Computed values

| compound | symmetry | case | expt. | functional | remark | result |
|---|---|---|---|---|---|---|
| K₃CoNi₂F₉ (potassium cobalt nickel fluoride) | C2/m | - | - | PBE+U | - | magnetization M 0.07 Bohr magnetons per atom |
| TiSn2O6 | C2 | - | - | GGA-PBEsol | doubtful | hole effective mass mh* harmonically averaged over directions 3.534 m₀ |
| LiCaGaAs₂ (lithium calcium gallium arsenide) | P3m1 | - | - | GGA-PBE | doubtful | Hill shear modulus 28.77 GPa; Hill-averaged Young's modulus 70.76 GPa; elastic stiffness constant C11 86.86 GPa; elastic stiffness constant C12 28.31 GPa; elastic stiffness constant C13 23.83 GPa; elastic stiffness constant C33 70.20 GPa |
| Ag2InGaO4 | C2/m | - | - | HSEsol | - | calculated bandgap energy 1.68 eV |
| ordered RuGe₀.₅Si₀.₅ | P2₁ | - | - | PBE+rVV10L | doubtful: it includes the strain energy of another functional's geometry | heat of formation -0.45 eV atom⁻¹ |
| Rb2CrF6 | Fm-3m | +3% biaxial strain in the (001) plane | - | GGA-PBEsol | - | magnetization M 0.22 Bohr magnetons per atom |
| wurtzite InN | P63mc | at 3 GPa | - | GGA-PBEsol | - | lowest ω_opt(Γ) (< 0 if imaginary) 82.14 1/cm |
| K₂CdZnBi₂ intermetallic | P6̄m2 | - | - | GGA-PBEsol | doubtful | Hill shear modulus 13.74 GPa; Hill-averaged Young's modulus 33.97 GPa; elastic stiffness constant C11 68.04 GPa; elastic stiffness constant C12 27.66 GPa; elastic stiffness constant C13 6.67 GPa; elastic stiffness constant C33 19.57 GPa |
| ordered Ge₀.₆₂₅Si₀.₃₇₅ | Cm | - | - | PET-OMAD-S (machine-learned potential) | - | volume 21.6 Å^3/atom |
| VPtSe₄ (vanadium platinum selenide) | P2/m | - | - | LDA | - | density of states within about 0.2 eV of the Fermi energy 0.522 states/eV per atom; DOS spin polarization near EF 61.97 %; largest single-site spin moment (m_max) 1.174 μB |
| Mn5Si3 | P63/mcm | -3% biaxial strain in the (0001) plane | - | GGA-PBEsol | - | density of states within about 0.4 eV of the Fermi energy 1.168 states/eV per atom; strain energy 34.56 meV per atom; mean biaxial stress (tension positive) -16.87 GPa |
| B3 AlSb | - | - | band gap = 1.68 eV (27 K) | HSE | - | calculated bandgap energy 1.74 eV |